## orthorhombic Zn4Te3S (space group Pmm2)
r²SCAN+rVV10, without spin-orbit coupling, averaged at 300 K, over all directions results
direction-averaged hole mass: 0.39 m_e

## SrZn7O8 (space group P3m1)
r²SCAN results
formation energy per atom: -1.74 eV per atom

## Zn2Co3O8 (space group P63mc), (10-10) surface
RPBE results
hydrogen adsorption energy calculated with the RPBE functional: -2.02 eV

## monoclinic Sr2MnMoO6
r²SCAN results
volume: 12.7 Å^3/atom
experiment: volume = 12.81 Å³/atom (diffraction)

## tetragonal cadmium oxyorthosilicate (Cd3SiO5) (space group P4/nmm)
G0W0 from r²SCAN (with r²SCAN's spin-orbit coupling added) results
calculated lowest direct G₀W₀ quasiparticle gap including SOC: 2.90 eV
calculated G₀W₀+SOC gap difference Eg(direct) − Eg(fundamental): 0.00 eV

## orthorhombic Ca7Pt24GeO48 (space group Cmm2)
HSE06 results
formation energy per atom: -1.03 eV per atom

## tetragonal Cu2ZnSiTe4 (space group I-42m)
the study of doping limits (r²SCAN, against HSE06's band edges) results
n-type Fermi-level limit below EC: 0.666 eV
p-type doping limit above the VBM: -0.11 eV

## tetragonal Sc3Mg3In2 (space group P4/mmm), no spin
r²SCAN+rVV10 results
ρ_calc: 4.05 g/cm3
atomization energy per atom: 3.18 eV per atom
Fermi-level density of states: 0.783 per eV per atom

## triclinic Sc24Al40O95S (space group P1)
r²SCAN results
ρ_calc: 3.84 g/cm3
energy relative to competing phases: 44 meV atom⁻¹
atomization energy per atom: 6.66 eV per atom

## tetragonal TbNi2P2 (space group I4/mmm)
r²SCAN results
volume: 13.9 Å^3/atom
experiment: volume = 14.01 Å³/atom (diffraction)

## Pb18ZrTiO22 (space group I4)
HSE06+D3 results
calculated bandgap energy: 2.33 eV

## orthorhombic TbBiSe3 (space group Pnma)
r²SCAN+rVV10 results
incompressibility: 45 GPa

## tetragonal HgAl2S4 (space group I-4)
HSE06 results
calculated bandgap energy: 3.15 eV

## hexagonal ScAuGe (space group P6_3mc), (10-12) surface
r²SCAN+rVV10 results
γ_surf: 1.48 J m⁻²

## cubic rubidium fluosilicate (Rb2SiF6) (space group Fm-3m)
r²SCAN+rVV10 results
volume: 15.8 Å^3/atom

## monoclinic Cs2Mg3SnP4 (space group Cm)
r²SCAN+rVV10 results
shear modulus μ: 24 GPa
modulus of elasticity: 60 GPa

## TiV2O7 (space group Pa-3)
r²SCAN results
volume: 15.7 Å^3/atom

## rhombohedral Nd2Fe4Rh13 (space group R3m)
r²SCAN results
remark: 4f moments left out
magnetization M: 0.00 μ_B/atom

## delafossite silver aluminum oxide (space group R-3m)
RPA on RPBE's orbitals, for r²SCAN's lowest face results
surface energy in the random phase approximation: 0.98 J m⁻²

## orthorhombic ZrTiN (space group Pmmn), interstitial Be atom (Be_i)
revTPSS results
Be binding energy (one added atom): -1.14 eV
volume occupied by a single inserted Be atom: 9.8 Å3
Be-induced change in net cell magnetic moment (one atom added): 0.00 Bohr magnetons

## tetragonal TaCuGa2 (space group P4/mmm)
r²SCAN results
shear modulus μ: 85 GPa
modulus of elasticity: 218 GPa

## cubic Fe3AuN (space group Pm-3m), (210) surface
r²SCAN results
γ_surf: 1.83 J m⁻²

## trigonal RaCu2GeS4 (space group P3_121)
HSE06 results
volume: 22.6 Å^3/atom

## orthorhombic indium orthovanadate
HSE06 results
calculated direct gap Eg^dir: 4.83 eV
ρ_calc: 4.67 g/cm3
energy relative to competing phases: -27 meV atom⁻¹
experiment: InVO4 (phase not stated): density = 4.61 g/cm³ (crystalline phase)